Computed values

At the HSE06@PBE level, LaYGa2O6 (P4/mmm) (P = 6 GPa) shows a calculated bandgap energy of 4.8 eV. According to SevenNet-l3i5 (machine-learned potential), B1 AgCl (P21/m symmetry prior to optimization) has a mean atomic volume of 22 Å³ per atom. Experimentally, it has a volume of 21.33 Å³/atom (diffraction). At the optB86b-vdW level, Sc6AlN7 (R-3m) (remark: doubtful: it includes the strain energy of another functional's geometry) shows a formation energy per atom of -2.0 eV per atom. According to rev-vdW-DF2, ZrSSe (P3m1) has a mean atomic volume of 24 Å³ per atom. According to PBEsol, perovskite YGaO3 (Pnma) (remark: without LO-TO splitting) has a highest Γ-point phonon frequency of 650 cm^-1. According to WC, LiMg2 (P63/mmc) (remark: doubtful: it includes the strain energy of another functional's geometry) has an energy difference ΔE with respect to the P-3m1 phase of -20.06 meV atom⁻¹. At the LDA level, ordered Ge0.75Si1.25C (Pm) (under biaxial strain of +1.2% in the (100) plane) shows a calculated bandgap energy of 0.0 eV. According to PET-OMAD-S (machine-learned potential), NaBS2 (R3m) (remark: without LO-TO splitting) has a highest Γ-point phonon frequency of 930 cm^-1. At the PBEsol level, brannerite-type ThTi2O6 (ε_[001] = +1%, uniaxial) shows a minimum optical phonon frequency ω_min at the Γ point (imaginary modes negative) of 112.7 cm^-1. At the SevenNet-0 (machine-learned potential) level, Bi4PO4I (C2/m) shows a formation energy per atom of -0.9 eV per atom. At the SevenNet-l3i5 (machine-learned potential) level, SrB12Si (P4/mmm) shows an elastic constant C11 of 314.5 GPa, an elastic constant C12 of 49.81 GPa, an elastic constant C13 of 52.87 GPa, an elastic constant C33 of 339.3 GPa and an elastic constant C44 of -15.58 GPa. According to MACE-MPA-0 (machine-learned potential), HfNbC2 (P-6m2) has a mean atomic volume of 12 Å³ per atom. According to LDA, an ultrathin sheet of Sb2Te3 (+1% in-plane biaxial strain) has a calculated minimum direct band gap of 0.875 eV. At the PBE level, ordered Cs0.5Rb0.5 (P4/mmm) (under biaxial strain of -3.6% in the (001) plane) (remark: without LO-TO splitting) shows a highest Γ-point phonon frequency of 44 cm^-1. At the PBE level, CaF2 (Fm-3m) shows a static dielectric constant of 8. Experiment gives it a static permittivity of 6.8 (fluorite). At the SevenNet-0 (machine-learned potential) level, SnSi3Ge4 (I-42m) (+2.4% shear strain between [001] and [110]) shows an elastic strain energy of 1.118 meV atom⁻¹ and a shear stress of 0.638 GPa. According to RPBE, MgSiNSb (P3m1) (ε_[0001] = -1%, uniaxial) has an elastic strain energy of 0.646 meV atom⁻¹ and a tension-positive uniaxial stress of -0.974 GPa. According to MS2, rock-salt RbCl has a calculated minimum direct band gap of 5.564 eV. Experimentally, it has a band gap of 8.2 eV (NaCl type). At the PBEsol level, B2 ScPt (Pm-3m) shows a mean density of states in a window of roughly ±0.2 eV centred on EF of 0.586 states/eV per atom, a mean carrier speed at the Fermi energy of 7.666 10⁵ m/s, a polarization-averaged intraband plasma energy of 7.309 eV and a ρ0λ averaged over transport directions of 7.182 10⁻¹⁶ Ω m². According to PBE, Ba2LuNbO6 (P4/mmm) (P = 6 GPa) (remark: doubtful: the gap is so narrow that the bands may be inverted) has a me* of 0.46 m_e. At the LDA level, Mn6AgZnN2 (P4/mmm) (ε_[110] = +1%, uniaxial) shows a mean atomic volume of 11 Å³ per atom. At the LDA level, GeSc2TeS3 (Imm2) (under biaxial strain of +2.4% in the (001) plane) shows a longest Te–neighbour distance in the first coordination sphere of 2.874 Å and a strain along the (001) plane normal of -0.990 %. At the SCAN level, PbCaTi2O6 (I-42m) (remark: doubtful) shows a me* of 0.88 m_e. At the revPBE+D3(BJ) level, MgSnO2 (P21/m) (ε_[010] = -0.5%, uniaxial) shows a me* of 0.59 m_e. According to PBE, Ba2PTaS6 (R-3) has a formation energy per atom of -1.1 eV per atom. According to PBE, hexagonal GaP has a calculated minimum direct band gap of 1.286 eV. Experimentally, GaP (P63mc) has a band gap of 2.19 eV (nanostructure, film, 10 K, photoluminescence excitation). According to HSE06@PBE, MgZnGe2O6 (R3) (P = 6 GPa) has a calculated minimum direct band gap of 5.356 eV. According to LAK, Ti2N (R-3m) has a mean density of states in a window of roughly ±0.2 eV centred on EF of 0.791 states/eV per atom and a mean carrier speed at the Fermi energy of 3.115 10⁵ m/s. According to PBE, ordered CdSe0.6Te0.4 (Imm2) ([100]–[001] shear strain: +3.38%) has an elastic strain energy of 2.333 meV atom⁻¹ and a shear stress of 0.685 GPa. According to SevenNet-0 (machine-learned potential), VMo3Ge4Si4 (Imm2) (under biaxial strain of -1.2% in the (001) plane) has a mean atomic volume of 14 Å³ per atom. At the LDA level, Fe5Co6Pt (Pmmm) shows a unit-cell edge length a of 2.738 Å, a cell length b of 5.666 Å, a cell length c of 8.420 Å, a volumetric mass density of 10.53 g cm⁻³, a mean NN distance of 2.383 Å and a d_min(Fe–first shell) of 2.333 Å. According to MACE-MPA-0 (machine-learned potential), NbOsO4 (Cmmm) (remark: without LO-TO splitting) has a highest Γ-point phonon frequency of 599 cm^-1.